Simulation summary

Q: What does r2SCAN meta-GGA give for LaYTi2S6 (space group P21/m)?
A: The ΔH_f is -1.99 eV per atom.

Task: estimate the r2SCAN meta-GGA result for Hg3S8W4 (space group R3m, No. 160).
Answer: ΔH_f -0.69 eV per atom

Q: What does r2SCAN meta-GGA give for Co2FeSi (space group Fm-3m)?
A: The ΔH_f is -0.42 eV per atom.
In the lab, Co2FeSi (Fm-3m) shows a formation enthalpy of -154 kJ/mol (powder, 298 K, high-temperature direct synthesis calorimetry).

Task: estimate the r2SCAN meta-GGA result for AuMo8O48Rb8Sb7 (space group C2, No. 5).
Answer: ΔH_f -1.88 eV per atom

Task: estimate the DFT (PBEsol) result for BaSc6Te8 (space group P2/m).
Answer: ΔH_f -1.30 eV per atom

Task: estimate the r2SCAN+rVV10 result for LiGe2(AsO4)3 (space group R-3c).
Answer: ΔH_f -1.58 eV per atom

Task: estimate the HSE06 hybrid DFT result for CrAsO4 (space group Imma).
Answer: ΔH_f -1.72 eV per atom
Experimentally, CrAsO4 (phase not stated) has a formation enthalpy of -1062.1 kJ/mol (298.15 K).

Task: estimate the HSE06 hybrid DFT result for MgPd2Zn2 (space group P-3m1, No. 164).
Answer: ΔH_f -0.53 eV per atom

Task: estimate the r2SCAN meta-GGA result for Al3Be3CaCu4Y (space group C2, No. 5).
Answer: ΔH_f -0.28 eV per atom

Q: What does r2SCAN meta-GGA give for Co4Hf2Sb4ScTa (space group P-42m, No. 111)?
A: The ΔH_f is -0.64 eV per atom.

Q: What does r2SCAN meta-GGA give for Zr3Hg2C2 (space group R-3m)?
A: The ΔH_f is -0.74 eV per atom.

Task: estimate the r2SCAN meta-GGA result for Nb3W5 (space group Im-3m, No. 229).
Answer: ΔH_f -0.05 eV per atom

Task: estimate the r2SCAN meta-GGA result for ReTc3O (space group P-3m1).
Answer: ΔH_f -0.49 eV per atom

Task: estimate the r2SCAN+rVV10 result for BeCdTe2 (space group P-42c, No. 112).
Answer: ΔH_f -0.45 eV per atom

Q: What does r2SCAN meta-GGA give for KIn3Ta3WO12 (space group Cm)?
A: The ΔH_f is -2.40 eV per atom.

Task: estimate the r2SCAN meta-GGA result for Ni2SbZr (space group Fm-3m, No. 225).
Answer: ΔH_f -0.42 eV per atom

Q: What does r2SCAN+U+rVV10 give for Cu7La10O22 (space group Cmmm, No. 65)?
A: The ΔH_f is -2.70 eV per atom.

Q: What does r2SCAN meta-GGA give for B3TaV (space group Cmcm, No. 63)?
A: The ΔH_f is -0.81 eV per atom.

Task: estimate the r2SCAN meta-GGA result for NiPd3Si4 (space group Pmc21, No. 26).
Answer: ΔH_f -0.49 eV per atom

Task: estimate the r2SCAN meta-GGA result for BaInO6SrTa (space group I-4, No. 82).
Answer: ΔH_f -2.96 eV per atom

Task: estimate the r2SCANh result for Al4La3O12Sr (space group P4/mmm, No. 123).
Answer: ΔH_f -3.44 eV per atom

Q: What does r2SCAN meta-GGA give for Ag7BaF48FeV7 (space group C2/m, No. 12)?
A: The ΔH_f is -2.59 eV per atom.

Q: What does HSEsol give for Ni2O7Y2 (space group Fd-3m, No. 227)?
A: The ΔH_f is -2.18 eV per atom.

Q: What does r2SCAN+rVV10 give for Na3OSb (space group P21, No. 4)?
A: The ΔH_f is -1.07 eV per atom.